Calculated properties

tetragonal Nb2 Te1 (space group P4/nmm), point defect I_Te, site fraction 1/8 by rev-vdW-DF2 => mean density of states in a window of roughly ±0.4 eV centred on E_F 0.702 states/eV per atom
Sc4RhPd3 (space group P4/mmm), Ni substituting for Pd (next to 6 Pd and 8 Sc), 1 in 12 by GGA-PBEsol => mean density of states in a window of roughly ±0.4 eV centred on E_F 0.670 states/eV per atom
hexagonal Mn3 Sn1 (space group P63/mmc), point defect Lu_Mn, site fraction 1/18 by GGA-PBEsol => mean density of states in a window of roughly ±0.4 eV centred on E_F 1.138 states/eV per atom, spin polarization near the Fermi level 20.69 %, net spin magnetic moment per cell 29.41 μB, largest atomic spin magnetic moment 2.136 μB
Sr2TiOsO6 (space group Fm-3m), neutral Os vacancy, 40-atom cell, from the pure elements by r2SCAN+D3(BJ) (remark: doubtful) => E_f 3.3 eV
tetragonal Ru3 Ta2 (space group I4/mmm), neutral point defect v_Ru (next to 6 Ru and 8 Ta), supercell of 25 atoms, under ruthenium-rich conditions by revTPSS (remark: doubtful: it includes the strain energy of another functional's geometry) => E_f 2.2 eV
Mn2Co3Ge (space group P-3m1), (10-10) surface, 6.9 Å film by GGA-PBEsol => average nearest-neighbor distance 2.366 Å, distance between the top and bottom atomic planes of the slab 5.789 Å, minimum nearest-neighbour distance 2.230 Å
Ir1 Sr2, (110) surface slab, around 8 Å in thickness by GGA-PBEsol => electron work function 2.9 eV
Heusler ZrNi2In(110) surface (space group Fm-3m), 8.8 Å thick film by vdW-DF-C09 (remark: doubtful: it includes the strain energy of another functional's geometry) => surface formation energy 2.0 J/m2
trigonal Hf2 O9 Pb3 Ti1 (space group P3m1) by LDA+U => theoretical widest gap in the density of states around E_F 2.829 eV, theoretical E_LUMO − E_HOMO 2.829 eV
monoclinic Cs1 Na2 S1 Se3 Ta1 (space group Cm) by DFT-LDA (remark: doubtful: it includes the strain energy of another functional's geometry) => CsNa2TaS4–CsNa2TaSe4 mixing energy (I-42m endmembers as reference) -1.893 meV atom⁻¹
CoNiSi (space group Pnma) by WC => mean density of states in a window of roughly ±0.4 eV centred on E_F 0.792 states/eV per atom
cubic Al1 Nb1 Ru2 (space group Fm-3m), point defect Li_Nb, dopant: Li, 25% by r²SCAN => a-axis lattice constant 6.095 Å, average distance from the impurity site to the 8 nearest atoms 2.614 Å, atomic volume change ΔΩ/Ω_0 -2.853 %
Ti2W3N5 (space group P-6m2), neutral W vacancy (site 1 of 2), 40-atom cell by SCAN => mean density of states in a window of roughly ±0.4 eV centred on E_F 0.350 states/eV per atom
tetragonal Bi2 In9 Sn1 (space group P4/mmm), neutral point defect Sn_Bi, calculated in a cell of 24 atoms by r²SCAN (remark: doubtful: the cells may differ in a second way, such as a distortion that only some of them made, so their differences needn't come from the stated change) => largest displacement magnitude among host-lattice atoms 0.513 Å
Mg4RhCu (space group I422), (100) surface, 12.6 Å film by rMS-RPBEl => mean density of states in a window of roughly ±0.2 eV centred on E_F 0.437 states/eV per atom
rhombohedral Ba2 La1 O6 Ru1 (space group R-3) by TPSSh (remark: not the ground state; doubtful: a hybrid seldom loses a moment, so this one has probably kept a false state from its start) => theoretical widest gap in the density of states around E_F 0.965 eV, theoretical E_LUMO − E_HOMO 0.965 eV, largest atomic spin magnetic moment 0.000 μB [experimental value: Ba2 La1 O6 Ru1 (P-1): ordered moment = 1.96 μB (powder, for Ru, neutron diffraction)]
tetragonal Ag1 Sr4(001) surface (space group I4/m), 8.1 Å thick film by GGA-PBEsol (remark: doubtful) => mean density of states in a window of roughly ±0.2 eV centred on E_F 1.090 states/eV per atom
orthorhombic Cs1 Te3 Y1 Zn1 (space group Cmcm), point defect Bi_Y, site fraction 1/6 by MACE-MPA-0+D3(BJ) (machine-learned potential) => substitutional energy 3.3 eV
tetragonal Ba2 Cu2 Nb1 Nd1 O8 (space group P4/mmm) by SOGGA => mean density of states in a window of roughly ±0.4 eV centred on E_F 0.494 states/eV per atom, spin polarization near the Fermi level 74.13 %, largest atomic spin magnetic moment 2.628 μB [experimental value: Ba2 Cu2 Nb1 Nd1 O8 (phase not stated): ordered moment = 0.74 μB (powder, for Nd, along c, saturation moment, neutron diffraction)]
orthorhombic copper indium disulfide(100) surface (space group Pnma), 6.4 Å thick film by r²SCAN => valence band maximum below the vacuum level 5.9 eV [experimental value: CuInS2 (I-42d): ionisation energy = 5.05 eV]
monoclinic As1 Ba2 Ge1 N1(010) surface (space group P21/m), 4.2 Å thick film by optPBE-vdW (remark: doubtful: it includes the strain energy of another functional's geometry) => surface formation energy 0.4 J/m2
orthorhombic Ca3 O5 S1 (space group Imm2) by HSE => K_0 74 GPa
orthorhombic vanadium(II) selenide (space group Cmcm) by HISS => theoretical widest gap in the density of states around E_F 3.619 eV, theoretical E_LUMO − E_HOMO 3.619 eV, largest atomic spin magnetic moment 2.690 μB
rhombohedral Al3 Cr1 O8 Zn2 (space group R-3m), neutral point defect v_Al, calculated in a cell of 28 atoms by r²SCAN => average nearest-neighbor outward relaxation at the defect site 0.203 Å, largest displacement magnitude among host-lattice atoms 0.290 Å
monoclinic Cu2 In1 S1 Se2(010) surface (space group Cc), 17.6 Å thick film by HSE (remark: doubtful: it includes the strain energy of another functional's geometry) => surface formation energy 0.4 J/m2
rhombohedral Mg2 Pb3 S4 Se1 (space group R-3m) by r²SCAN => conduction-band effective mass 0.34 m_e
rhombohedral Hf2 Rh4 Sc1 Zn1(10-10) surface (space group R-3m), 5.2 Å thick film by GGA-PBEsol => electron work function 3.9 eV
tetragonal Mn1 Ni14 V1 (space group P4/mmm), neutral point defect H_i, 32-atom cell, chemical potentials of the pure elements by MACE-MPA-0 (machine-learned potential) => E_f -0.1 eV
hexagonal C2 Ga1 S1 Ti4 (space group P-6m2) by r²SCAN => a-axis lattice constant 3.136 Å, unit cell dimension c 12.27 Å, volumetric mass density 5.042 g/cm³, average nearest-neighbor distance 2.261 Å, minimum nearest-neighbour distance 2.121 Å
Cu3Au-type MnPt3, point defect Ir_Pt, dopant: Ir, 8.33% by GGA-PBEsol => a-axis lattice constant 3.865 Å, average distance from the impurity site to the 12 nearest atoms 2.718 Å, atomic volume change ΔΩ/Ω_0 -0.600 %
Sc2CrSbO8 (space group Cmmm) by GGA-PBEsol => largest atomic spin magnetic moment 0.940 μB
monoclinic As1 P3 S2 Te4 (space group Cm) by r2SCAN+D3(BJ) => V/N 26 A^3/atom